Computed values

| crystal | space group | system | theory | mean atomic volume [A^3/atom] | experimental value |
|---|---|---|---|---|---|
| CdMn₂ZnSe₄ | Pm | (100) in-plane biaxial strain of +1.5% | MACE-MPA-0 (machine-learned potential) | 27.0 | - |
| Ti8CN3 | P2/m | - | PET-OMat-S (machine-learned potential) | 12.6 | - |
| VSnS₂Se₂ | P3m1 | (0001) in-plane biaxial strain of +1.6% | DFT-LDA | 20.8 | - |
| antifluorite magnesium plumbide | - | - | WC | 26.5 | volume 26.62 Å³/atom (diffraction) |
| wurtzite cadmium selenide | - | -2% axial strain in the [0001] direction | GGA-PBEsol | 27.8 | unstrained CdSe (P63mc): volume 28.05 Å³/atom (diffraction) |
| SrBaRhO₄ | I4mm | (001) in-plane biaxial strain of -1.2% | PET-OMat-S (machine-learned potential) | 14.7 | - |
| Al₂GeSiO₇ | Cm | - | GGA-PBE | 10.8 | - |
| Zn₄SSe₂Te | C2/m | - | PET-OMAD-S (machine-learned potential) | 19.0 | - |
| SiGeO4 | P21 | - | rSCAN | 15.3 | - |
| RhCu₃Al₈ | C2 | (001) in-plane biaxial strain of +1.2% | MACE-MPA-0 (machine-learned potential) | 15.2 | - |
| YNbO4 | P-4m2 | at 6 GPa | GGA-PBEsol | 10.9 | YNbO4 (C2/c) at ambient pressure: volume 12.36 Å³/atom (diffraction) |
| Pt5AgCu3Al3 | P2/m | -2% biaxial strain in the (100) plane | GGA-PBEsol | 13.5 | - |